Simulation summary

When BaBiN in Pmmn is calculated with r2SCAN+rVV10, the formation energy from the elements is -0.45 eV atom⁻¹.
We ran DFT-PBEsol on rock-salt TaC in Fm-3m and found that its phonon-limited electrical resistivity at 300 K in the lowest-resistivity direction is 14.77 μΩ cm, its electrical resistivity anisotropy ratio (max/min) is 1.00 and its square-wire resistivity ρ (w = 8 nm, T = 300 K) is 19.5 μΩ cm.
We ran r2SCAN+rVV10 on 1201-type TlSr2CuO5 and found that its fraction of incident solar radiation absorbed by a flat surface is 73 %, its quasi-static Q_LSPR (−ε1/ε2) at 633 nm is 0.00 and its reflectance at 633 nm is 21 %.
We ran linear response in PBEsol on RaAc3Bi4 in Pm-3m and found that its λep is 0.31.
When Mg2Ag2Al in I4mm is calculated with DFT-r2SCAN, the fraction of incident solar radiation absorbed by a flat surface is 24 %, the quasi-static Q_LSPR (−ε1/ε2) at 350 nm is 1.97, the reflectance at 350 nm is 78 %, the light transmittance τv of a layer of thickness 10 nm under daylight illumination is 17 %, the polarization contrast in reflectance at 350 nm is 3 points and the median-to-maximum ratio of the plasma frequencies along the three principal axes is 1.
When LiCl in Pm-3m is calculated with r2SCAN+rVV10 (remark: without LO-TO splitting), the highest optical phonon frequency at Γ is -139 cm⁻¹. In experiments on LiCl (Fm-3m), the highest zone-centre phonon is 201 cm⁻¹ (film, far-infrared transmission).
We ran DFT-r2SCAN on Li5CuN2 in Pmmm and found that its calculated smallest direct band-gap energy Eg,dir is 0.47 eV.
We ran DFT-r2SCAN on Li2SrAl in Fm-3m and found that its total magnetic moment per atom is 0.00 μB/atom.
We ran r2SCAN+rVV10 on GaAl2AsS3 in Pmm2 and found that its calculated Kane energy EP of the lowest direct interband transition is 0.14 eV.
We ran r2SCAN+rVV10 on Mg2CdAs2 in P3m1 and found that its highest hole effective mass in any crystal direction is 1.24 mₑ, its vertical energy spacing from the valence band edge to the next band below is 0.14 eV, its minimum CB to CB+1 separation ΔE_min around the CBM is 0.91 eV, its smallest separation ΔE_min to the next band for near-edge hole states is 0.04 eV, its magnitude of the exchange splitting of the conduction band edge is 0.00 eV and its energy separation between the VBM and the opposite-spin valence band edge is 0.00 eV.
When LiY3Ir2I2 in R-3m is calculated with r2SCAN+rVV10, the calculated energy gap is 0.15 eV.
We ran optB86b-vdW on BiSCl (bismuth sulfochloride) in P2_1/m and found that its formation energy from the elements is -0.75 eV atom⁻¹. In experiments on BiSCl (Pnma), the formation enthalpy is -208 kJ/mol, or -0.717 eV per atom (give or take 0.023, at 298 K, from decomposition pressures).
When LuAuO2 in R-3m is calculated with DFT-HSE06, the calculated energy gap is 3.47 eV.
When Y6Se5 in C2/m is calculated with DFT-r2SCAN, the formation energy from the elements is -1.82 eV atom⁻¹.
We ran DFT-r2SCAN on CaMgNiAl3 in Cmcm and found that its formation energy from the elements is -0.39 eV atom⁻¹.
We ran the Bethe-Salpeter equation (on r2SCAN's bands) on HgH2PO4 in P-1 and found that its lowest singlet exciton binding energy from the Bethe–Salpeter equation is 0.988 eV, its energy separation from S1 to the first bright excitonic state is 0.000 meV, its energy of the first non-dark singlet exciton relative to the lowest singlet is 0.000 meV, its first bright exciton's total oscillator strength is 2.45 per nm³, its first bright exciton's oscillator strength in its most strongly absorbed polarisation is 7.4 per nm³ and its singlet–triplet energy gap ΔEST is 812.8 meV.
We ran r2SCAN+rVV10 on KCu8Se8 in Cmmm and found that its average volume per atom is 20.9 Å3/atom.
We ran r2SCAN+rVV10 on LiLuTe2 in P3m1 and found that its total magnetic moment per atom is 0.00 μB/atom.
We ran TASK on half-Heusler LiCdP in F-43m and found that its calculated energy difference ΔEg between the smallest direct and fundamental band gaps in TASK is 0.00 eV.
We ran DFT-r2SCAN on Rb3PdF5 in P4/mbm and found that its total magnetic moment per atom is 0.00 μB/atom.
We ran r2SCAN+rVV10 on Rb3BAs2 in C2/c and found that its highest value of the Brillouin figure n⁷p²/(ρv) is 1122.9 10⁻⁹ m² s/kg, its pressure derivative of the average refractive index (dn/dP) is 23.39 10⁻³ per GPa, its stress-optical constant C_max is 55.76 per TPa and its highest AO figure of merit for longitudinal acoustic waves is 27.5 10⁻¹⁵ s³/kg.
We ran DFT-HSE06 on chalcopyrite MgSiAs2 in I-42d and found that its total magnetic moment per atom is 0.00 μB/atom.
We ran r2SCAN, from the optical spectrum on CaPd2Si2 in I4/mmm and found that its plasma frequency ωp of the free electrons is 5.31 eV.
We ran DFT-PBE on Ba4CdSn6 in P-6m2 and found that its total magnetic moment per atom is 0.00 μB/atom.
When LiHgSI in Pna2_1 is calculated with r2SCAN+rVV10, the total magnetic moment per atom is 0.00 μB/atom.
We ran DFT-r2SCAN on HfAu in P4/nmm and found that its total magnetic moment per atom is 0.00 μB/atom.
When cubic CaMoO3 is calculated with DFT-r2SCAN, the largest atom-resolved magnetic moment is 0.74 μ_B, the μ0M is 0.00 T, the abs(P(EF)) is 0.0 % and the magnetic energy difference ΔE = E_other − EFM (lowest-energy other order) is -84 meV per magnetic atom.
We ran DFT-HSE06 on ZrCl2 (zirconium dichloride) in P6_3/mmc and found that its calculated energy gap is 1.37 eV.
When KNaH2 in I-4m2 is calculated with r2SCAN+rVV10, the average volume per atom is 17.9 Å3/atom.
We ran DFT-r2SCAN on YbNiGa4 in Cmcm and found that its formation energy from the elements is -0.53 eV atom⁻¹.
We ran Boltzmann equation in PET-MAD, on a structure that the potential relaxed and DFT didn't on Li2B2Se5 in Cmme (temperature: 300) and found that its MLIP-BTE ⟨κ_lat⟩ at 300 K is 0.95 W/(m·K), its lattice thermal conductivity along the most conductive direction at 300 K from the Boltzmann transport equation with a machine-learned potential is 1.06 W/(m·K), its phonon thermal conductivity κph in the direction where it is lowest, from the Boltzmann equation with an ML potential at 300 K is 0.77 W/(m·K), its κL,max/κL,min at 300 K (MLIP, BTE) is 1.38, its Tr(κL)/3 of the isotope-pure crystal at 300 K from the phonon Boltzmann equation with an ML interatomic potential is 0.99 W/(m·K) and its mode-averaged relative phonon linewidth ⟨Γ/ω⟩ (MLFF + BTE, 300 K) is 4.0 %.
We ran r2SCAN+rVV10 with independent particles and HSE06's gap, where absorption reaches 1 per μm on Rb2CuTaSe4 in Fddd (remark: by direct transitions alone, 0.22 eV above the indirect gap) and found that its photon energy at α = 1 × 10⁴ cm⁻¹ is 3.14 eV.